{"formula": "WMoO6", "sg": "Pm", "case": "(001)-plane biaxial strain: +3.6%, cell clamped out of plane", "xc": "rev-vdW-DF2", "mean distance to the nearest neighbour [Å]": 1.796, "shortest distance from Mo to its first shell of neighbours [Å]": 1.680, "longest distance from Mo to its first shell of neighbours [Å]": 2.245}
{"formula": "zinc-blende scandium(III) nitride", "xc": "LDA", "remark": "doubtful: it includes the strain energy of another functional's geometry", "energy relative to the rocksalt structure [meV/atom]": 410.6}
{"formula": "HgZnSe2", "sg": "R3m", "xc": "PBE", "volume [Å³ per atom]": 27.0}
{"formula": "Ga5SbAs4", "sg": "R3m", "xc": "GFN1-xTB (tight binding)", "remark": "without LO-TO splitting", "highest zone-center phonon frequency [cm⁻¹]": 243}
{"formula": "MoW2S9", "sg": "Cmmm", "case": "pressurized to 3 GPa", "xc": "PBEsol", "lattice constant a [Å]": 8.911, "lattice constant b [Å]": 15.42, "lattice constant c [Å]": 4.585, "density [g/cm³]": 3.965, "mean distance to the nearest neighbour [Å]": 2.298, "shortest distance from W to its first shell of neighbours [Å]": 2.293}
{"formula": "W3S5Te", "case": "sheet, +0.75% biaxial strain in its plane", "xc": "PBEsol", "energy relative to the unstrained cell [meV/atom]": 1.555, "mean in-plane stress, positive in tension [N/m]": 1.243}
{"formula": "W3TaSe4Te4", "sg": "Pmm2", "xc": "PBE+D3(BJ)", "volume [Å³ per atom]": 22.4}
{"formula": "HfO2 (hafnium(IV) oxide)", "sg": "P4_2/nmc", "case": "pressurized to 2.5 GPa", "xc": "GLLB-SC", "computed smallest direct gap [eV]": 7.870, "experimental value": "HfO2 (monoclinic, P21/c) at ambient pressure: smallest direct gap 5.61 eV (powder, 300 K, diffuse reflectance)"}
{"formula": "BiSb3Se2Te4", "sg": "Pm", "xc": "PBEsol+D3(BJ)", "remark": "doubtful: it includes the strain energy of another functional's geometry", "formation energy [eV per atom]": -0.16}
{"formula": "Ge2SSe", "case": "freestanding sheet", "xc": "HSE06", "computed band gap [eV]": 1.41}
{"formula": "Cd8S7Se", "sg": "P3m1", "xc": "HSE06@PBE", "computed band gap [eV]": 1.63}
{"formula": "wurtzite zinc monosulfide", "case": "+1% (0001) biaxial strain", "xc": "r2SCAN", "strain normal to the (0001) plane [%]": -0.564}
{"formula": "In2O3 (diindium trioxide)", "sg": "P3_121", "xc": "r2SCAN+rVV10", "computed smallest direct gap [eV]": 0.902, "experimental value": "In2O3 (bixbyite, Ia-3): optical gap 3.71 eV"}
{"formula": "CdMn3Te4", "sg": "P-3m1", "case": "under uniaxial strain of +2% in the [11-20] direction", "xc": "PBE", "remark": "not the ground state", "volume [Å³ per atom]": 24.9}
{"formula": "Hf3TiN4", "sg": "Pmm2", "case": "-0.75% uniaxial strain along [001]", "xc": "vdW-DF", "remark": "doubtful", "density of states within about 0.2 eV of the Fermi level [states/eV per atom]": 0.290}
{"formula": "Cd3PbS3Se", "sg": "P3m1", "xc": "r2SCAN", "hole mass (harmonic mean over directions) [m_e]": 0.467}
{"formula": "Pt4GeSi3", "sg": "Cmc2_1", "case": "+0.5% (001) biaxial strain", "xc": "PBEsol", "computed band gap [eV]": 0.00}
{"formula": "Ti5NbN6", "sg": "P-3m1", "xc": "PBEsol", "formation energy [eV per atom]": -1.83}
{"formula": "Rb2P3", "sg": "Fmmm", "xc": "HSE06", "computed band gap [eV]": 1.38}
{"formula": "BiSbSe3", "case": "sheet, -1.2% biaxial strain in its plane", "xc": "PBE", "mean distance to the nearest neighbour [Å]": 2.870, "height between the outermost atoms [Å]": 7.058, "shortest distance from Se to its first shell of neighbours [Å]": 2.811, "longest distance from Se to its first shell of neighbours [Å]": 3.086}
{"formula": "Cd2SSe", "sg": "P4/mmm", "case": "under uniaxial strain of -1.6% in the [001] direction", "xc": "PBEsol+D3", "volume [Å³ per atom]": 20.7}
{"formula": "GeSn7", "sg": "P-43m", "xc": "PBEsol", "volume [Å³ per atom]": 33.1}
{"formula": "alpha-germanium(II) selenide", "sg": "Pnma", "case": "under uniaxial strain of -1.5% in the [001] direction", "xc": "PBE0@PBE", "computed band gap [eV]": 1.68, "experimental value": "unstrained GeSe (orthorhombic, Pnma): band gap 1.1 eV (indirect)"}
{"formula": "KZnLaH6", "sg": "P3m1", "xc": "PBE0@PBE", "computed band gap [eV]": 3.56}
{"formula": "MgZnO2", "sg": "Cm", "xc": "MACE-MPA-0 (machine-learned potential)", "energy relative to the P3m1 order [meV/atom]": -0.478}
{"formula": "W3MoSSe7", "sg": "P3m1", "case": "+1% (0001) biaxial strain", "xc": "optB88-vdW", "hole mass (harmonic mean over directions) [m_e]": 0.932}
{"formula": "GaN (gallium mononitride)", "sg": "Fmm2", "case": "pressurized to 1.5 GPa", "xc": "r2SCAN+rVV10", "enthalpy relative to the P63/mmc structure [meV/atom]": -66.86}
{"formula": "GaAlAs2", "sg": "Cm", "case": "chemically ordered, Cm", "xc": "PBEsol", "remark": "doubtful: it includes the strain energy of another functional's geometry", "energy relative to the Pmn21 order [meV/atom]": 0.049}
{"formula": "PbZnSSe", "sg": "P-6m2", "xc": "PET-MAD-S 1.6 (machine-learned potential)", "remark": "doubtful: it includes the strain energy of another functional's geometry", "formation energy [eV per atom]": -0.59}
{"formula": "MnFe2Ni9", "sg": "P4/mmm", "xc": "r2SCAN", "net magnetic moment [μB per atom]": 1.36}
{"formula": "SnGeSi2O8", "sg": "P2/m", "case": "+3% uniaxial strain along [010]", "xc": "SevenNet-0 (machine-learned potential)", "energy relative to the unstrained cell [meV/atom]": 9.305, "uniaxial stress, positive in tension [GPa]": 10.05}
{"formula": "Au4InSb", "sg": "R3", "xc": "PBEsol", "density [g/cm³]": 14.42, "mean distance to the nearest neighbour [Å]": 2.818, "lattice constant a [Å]": 5.523, "lattice constant c [Å]": 13.39, "mean distance from the Sb site to its 16 nearest neighbours [Å]": 3.273}